MnCo₇ in P4/mmm, tetragonal, (001) biaxial strain, ε = +2% by PBEsol → atomic volume 11 Å³/atom
Ta4Ge3C in Pm by PBEsol → atomic volume 16 Å³/atom
orthorhombic LaTaO₄ by MACE-MPA-0 (machine-learned potential) → atomic volume 14 Å³/atom [experiment: volume 13.72 Å³/atom (diffraction)]
tetragonal CrB in I4₁/amd, tetragonal, uniaxially strained by -1.5% along [100] by CHGNet 0.3.0 (machine-learned potential) → atomic volume 8 Å³/atom [experiment: unstrained CrB (Cmcm): volume 8.50 Å³/atom (diffraction)]
TlPbI3 in Pm-3m, at 4 GPa by PET-MAD-S 1.6 (machine-learned potential) → atomic volume 42 Å³/atom [experiment: TlPbI3 (Cmcm) at ambient pressure: volume 40.81 Å³/atom (diffraction)]
PdPb₂ in I4/mcm, tetragonal, (001) biaxial strain, ε = -0.5% by PBE → atomic volume 25 Å³/atom [experiment: unstrained PdPb2 (I4/mcm): volume 22.95 Å³/atom (diffraction)]
PtNi₃AuZn₃ in P4̄m2, tetragonal, (100) biaxial strain, ε = -1.6% by PET-OMat-S (machine-learned potential) → atomic volume 13 Å³/atom
MgZnO₂ in R3̄m, rhombohedral by MACE-MPA-0 (machine-learned potential) → atomic volume 10 Å³/atom
Co₃NiSi₈ in R3̄m, rhombohedral, (0001) biaxial strain, ε = +3% by MACE-MPA-0 (machine-learned potential) → atomic volume 14 Å³/atom
PdCoO₂ delafossite, under 6 GPa by PBE → atomic volume 10 Å³/atom
marcasite FeTe₂ in Pnnm, orthorhombic by PET-MAD-S 1.6 (machine-learned potential) → atomic volume 21 Å³/atom [experiment: volume 21.44 Å³/atom (diffraction)]
Ge₂Au₂Te₅ in P3̄m1, trigonal by LDA → atomic volume 24 Å³/atom
GaIn2N3 in P3m1 by PET-OMAD-S (machine-learned potential) → atomic volume 14 Å³/atom
Ge₂SeTe in Cm, monoclinic, 50% unlike-species pairs, Cm ordering by PET-OMat-S (machine-learned potential) → atomic volume 26 Å³/atom
Li₄NaF₅ in I4/mmm, tetragonal by PET-OMAD-S+D3(BJ) (machine-learned potential) → atomic volume 9 Å³/atom
MgHg₃ZnTe₅ in Imm2, orthorhombic, (100) biaxial strain, ε = +0.75% by PBEsol → atomic volume 33 Å³/atom